Compound, Space group, Case, Theory, Remark, Result, experimental value
trigonal HfTiCN, P3m1, "(1,1) superlattice", RPBE, doubtful: it includes the strain energy of another functional's geometry, formation energy per atom -1.00 eV/atom, -
CoIr, P-3m1, 3 + 3 superlattice, DFT-PBE, -, net magnetization 0.87 μB/atom, -
Bi2Se3 (bismuth selenide), -, "2D sheet, bilayer, 180° twist, Se on top of Bi", PBE+D3, -, computed band-gap energy 0.57 eV, -
tetragonal MgCdSi2As2P2, P-4, "(2,2) superlattice", HSE06@PBE, -, computed band-gap energy 1.99 eV, -
orthorhombic ZnPb4 intermetallic, Ccce, -, DFT-PBEsol, -, density 10.60 g/cm3; nearest-neighbor distance averaged over all atoms 2.916 Å; unit-cell parameter a 6.839 Å; lattice constant b 11.92 Å; cell parameter along the c axis 6.871 Å; mean interatomic distance between zinc and its 8 nearest neighbouring atoms 2.956 Å, -
rhombohedral NbWS2Te2, R3m, "(1,1) superlattice", r2SCAN+rVV10, -, computed band-gap energy 0.00 eV, -
TiNbSiGe, Pmm2, -, RPBE, doubtful: it includes the strain energy of another functional's geometry, formation energy per atom -0.34 eV/atom, -
MoSTe, -, "2D sheet, 2L, parallel, top-layer S over bottom-layer Te", DFT-HSE06, doubtful, IP 3.44 eV, -
CuAu-ordered AlGaN2, P-4m2, 1 + 1 superlattice, DFT-r2SCAN, -, volume 10.9 Å³/atom, -
MnFeCoNi, Pmmn, 1 + 1 superlattice, WC, -, electronic density of states near the Fermi level (within about 0.4 eV) 1.244 states/eV per atom; electron spin polarization in an energy window around EF -13.70 %; largest single-site spin moment (m_max) 2.669 μB, -
Bi2SSe2, -, "sheet, two layers, parallel, Se over Se", HSE06+D3(BJ), -, computed minimum vertical band gap 1.298 eV, -
orthorhombic In2GaAlAs2P2, Pmm2, "(1,1) superlattice", PBE+D3, -, me* 0.08 m_e, -
monoclinic TiTaWVC2, Pm, "(1,1) superlattice", DFT-PBE, "doubtful: the average over energy may be far from the value at the Fermi level itself, and can even change the other way", electronic density of states near the Fermi level (within about 0.4 eV) 0.470 states/eV per atom, -
GeSb2Te4, -, sheet, DFT-HSE06, -, computed band-gap energy 0.66 eV, -
monoclinic Pt4GeSi3, Pm, -, DFT-r2SCAN, -, electronic density of states near the Fermi level (within about 0.4 eV) 0.230 states/eV per atom, -
NiPd, P4/nmm, 4 + 4 superlattice, MEAM (force field), -, volume 12.9 Å³/atom, -
B2 CuPd, -, "(1,1) superlattice", DFT-PBE, -, volume 13.7 Å³/atom, CuPd (Pm-3m): volume 13.34 Å³/atom (diffraction)
tetragonal Cd2TeSe, P4/mmm, "(3,3) superlattice", DFT-PBE, doubtful, electronic density of states near the Fermi level (within about 0.4 eV) 0.273 states/eV per atom, -
tetragonal CsSnClI2, P4/mmm, -, PET-OMat-S (machine-learned potential), -, Hill shear modulus 8.13 GPa; Hill-averaged Young's modulus 21.17 GPa; elastic stiffness constant C11 39.24 GPa; elastic stiffness constant C12 5.63 GPa; elastic stiffness constant C13 7.17 GPa; elastic stiffness constant C33 42.81 GPa, -
CoZnOTe, P3m1, -, LDA+U, -, electronic density of states near the Fermi level (within about 0.4 eV) 0.415 states/eV per atom; electron spin polarization in an energy window around EF -61.14 %; largest single-site spin moment (m_max) 2.394 μB, -
Ga2AsP, P-4m2, 3 + 3 superlattice, DFT-PBE, -, density 4.579 g/cm3; nearest-neighbor distance averaged over all atoms 2.430 Å; unit-cell parameter a 3.978 Å; cell parameter along the c axis 16.87 Å; mean interatomic distance between phosphorus and its 4 nearest neighbouring atoms 2.405 Å; mean interatomic distance between arsenic and its 4 nearest neighbouring atoms 2.467 Å, -
cubic NiTa2 intermetallic, Fm-3m, -, DFT-PBE, -, electronic density of states near the Fermi level (within about 0.4 eV) 1.227 states/eV per atom, -
InTe (indium monotelluride), -, "2D sheet, parallel-stacked bilayer with Te in the hollow position", PBE+D3(BJ), -, interlayer binding energy Eb of the two sheets 0.303 J m-2, -
tetragonal lithium magnesium bismuth arsenide Li2Mg2BiAs, P4mm, "(1,1) superlattice", DFT-PBEsol, -, electronic density of states near the Fermi level (within about 0.4 eV) 0.168 states/eV per atom, -
WS2 (tungsten disulfide), -, "2D sheet, 2L, parallel, top-layer S over bottom-layer W", DFT (LDA), doubtful, E_vac − E_CBM 4.21 eV, -
orthorhombic Fe2Co2PdPtNi2, Pmmm, "(2,2) superlattice", DFT-PBEsol, -, volume 11.8 Å³/atom, -
RbNaH2O2, Pm, -, MACE-MPA-0 (machine-learned potential), -, formation energy per atom -1.39 eV/atom, -
WTe2 (tungsten ditelluride), -, "2D sheet, bilayer, 180° twist, Te on top of W", DFT-PBEsol, -, E_vac − E_CBM 3.68 eV, -
WSeTe, -, "sheet, two layers, parallel, Te over a hollow", rVV10, -, computed band-gap energy 0.89 eV, -
MoSe2 (molybdenum diselenide), -, "2D sheet, bilayer, 180° twist, Se on top of Mo", DFT-r2SCAN, -, computed band-gap energy 1.23 eV, -
tetragonal zinc cadmium telluride ZnCdTe2, P-4m2, -, DFT-PBEsol, -, volume 31.0 Å³/atom, -
orthorhombic Ni2GeSi, Pmc2_1, -, PET-OMat-S (machine-learned potential), -, bulk modulus B 148 GPa, -